First-principles data

MnCoZnGe in I-4m2 by r²SCAN -> heat of formation -0.01 eV per atom
chalcopyrite copper aluminium diselenide by r²SCAN -> atomic volume 21.6 Å3/atom [observed: volume 21.54 Å³/atom (diffraction)]
NaRhS2 in P63/mmc by r2SCAN+rVV10 -> atomic volume 17.7 Å3/atom
LaMnON in R-3m by r²SCAN -> total magnetic moment per atom 0.00 μB/atom
zinc thioaluminate (ZnAl2S4) in Pc by r2SCANh -> computed band gap 4.53 eV [observed: ZnAl2S4 (layered hexagonal): band gap 4.36 eV]
Ba8Hg2O7I2 in C222 by r²SCAN -> total magnetic moment per atom 0.00 μB/atom
Hf2Zr3N in R-3m by r²SCAN -> density 9.15 g/cc, formation energy ΔE_cp relative to the most competing phases 81 meV/atom, E_coh per atom 6.39 eV per atom, density of states at the Fermi level 1.03 per eV per atom
Cs2TlAgBr6 in Fm-3m by r²SCAN -> heat of formation -1.22 eV per atom
cesium trifluoride (CsF3) in R-3m by PBE0 -> computed direct band gap 5.24 eV, density 3.85 g/cc
PbCuF4 in P4/mbm by r2SCAN+rVV10 -> heat of formation -2.21 eV per atom
MnIrAs in P-62m by r2SCAN+rVV10 -> modulus of rigidity 53.9 GPa, Young's modulus E 147 GPa
PbBiTh4N4 in P-3m1 by r2SCAN+rVV10 -> atomic volume 22.8 Å3/atom
AgAl5Se8 in Cm by HSEsol -> atomic volume 26.0 Å3/atom
MnFe2Ir2Pt in C2/m by r²SCAN -> site magnetic moment (max.) 3.84 μ_B, magnetization 0.00 T, magnitude of the spin polarisation P at the Fermi energy 0.0 %, lowest energy among non-FM spin configurations, referenced to FM -124.4 meV per magnetic atom
Ca2CuO2F2 in I4/mmm by r2SCANh -> computed direct band gap 2.76 eV, density 4.10 g/cc
Co3Ni in Pm-3m by PBE -> total magnetic moment per atom 1.42 μB/atom
B3AsO6 in C2 by r²SCAN -> total magnetic moment per atom 0.00 μB/atom
dolomite-type barium titanium borate in R-3 by r²SCAN -> modulus of rigidity 47.4 GPa, Young's modulus E 124 GPa
La2Se3 in P-3m1 by r²SCAN -> computed band gap 2.16 eV [observed: La2Se3 (I-43d): band gap 2.3 eV]
LiCuIn2Se4 in I-4 by r²SCAN -> total magnetic moment per atom 0.00 μB/atom
CsVMoO6 in Imma by r²SCAN -> total magnetic moment per atom 0.00 μB/atom
Gd2MgCu2 in P4/mbm by r²SCAN -> site magnetic moment (max.) 7.20 μ_B, magnetization 1.65 T, magnitude of the spin polarisation P at the Fermi energy 10 %, lowest energy among non-FM spin configurations, referenced to FM 11 meV per magnetic atom
RbGaH2 in Cmcm by r²SCAN -> atomic volume 20.0 Å3/atom [observed: RbGaH2 (Pnma): volume 19.94 Å³/atom (298 K, diffraction)]
Tb3Os in Pnma by r²SCAN -> atomic volume 26.7 Å3/atom